DFT results

Within DFT-HSE06, TaVO5 (Pnma) (remark: doubtful: it includes the strain energy of another functional's geometry) is found to have an E_form of -2.8 eV/atom.
A substitutional Cu impurity at the Ru site in tetragonal Ge2 La1 Mg1 Ru2 (No. 99) (1 in 8) was studied in DFT-r2SCAN, where its substitution energy equals 1.3 eV.
trigonal Bi2 Mg1 Zr6 (No. 157) was studied in r2SCAN+SOC, where its DOS within ~0.4 eV of EF equals 0.730 states/eV per atom.
A neutral Ga vacancy (site 1 of 2) in Ba2Ga3Si (Fmmm) (24-atom cell) was studied in DFT-HSE06, where its DOS within ~0.4 eV of EF equals 0.445 states/eV per atom.
orthorhombic Mg3 Sc1 Zr3 (No. 63) was studied in DFT-PBEsol, where its computed band gap equals 0.0 eV.
tetragonal Co2 Fe1 (No. 140) was studied in DFT-HSE06, where its computed band gap equals 0.0 eV.
A substitutional F impurity at the O site (3-fold site) in monoclinic O6 Sc1 Sr2 Zr1 (No. 12) (1 in 18) was studied in SevenNet-l3i5 (machine-learned potential), where its substitution energy equals -3.4 eV.
A neutral vacancy on the Si sublattice in tetragonal Ir2 Si2 Sr1 (No. 139) (45-atom cell) was studied in r2SCAN-L, where its DOS within ~0.4 eV of EF equals 0.326 states/eV per atom.
Within MS1, orthorhombic Br3 Cs4 Cu1 (No. 65) is found to have an average volume per atom of 51 Å^3/atom.
Within HISS, the (0001) hexagonal Ru3 V1 surface (No. 194) (6.3 Å film) is found to have an electron work function of 4.5 eV.
Within DFT-PBEsol, a substitutional S impurity at the O site (next to 1 Ir) in tetragonal Ba2 Ir1 O4 (No. 139) (1 in 20) is found to have a substitution energy of 2.0 eV.
Within DFT-r2SCAN, ilmenite NiTiO3 (No. 148) (remark: not the ground state) is found to have a highest spin moment of any atom of 1.656 Bohr magnetons. In the lab, it shows an ordered moment of 2.25 μB (powder, for Ni, neutron diffraction).
Within DFT-HSE06, a substitutional Ag impurity at the Au site in rhombohedral Au1 Bi6 Pd3 Sb2 (No. 148) (1 in 4) is found to have a substitution energy of 0.6 eV.
Within DFT-PBEsol, Zr2Co2Cu (P4/mbm) is found to have a DOS within ~0.2 eV of EF of 1.019 states/eV per atom.
Within SOGGA, tetragonal Cu1 Ni1 Sn4 (No. 123) is found to have a DOS within ~0.4 eV of EF of 0.419 states/eV per atom.
Within DFT-HSE06, orthorhombic Ge2 Si2 Ti5 W1 (No. 65) (remark: doubtful: it includes the strain energy of another functional's geometry) is found to have an E_form of -0.4 eV/atom.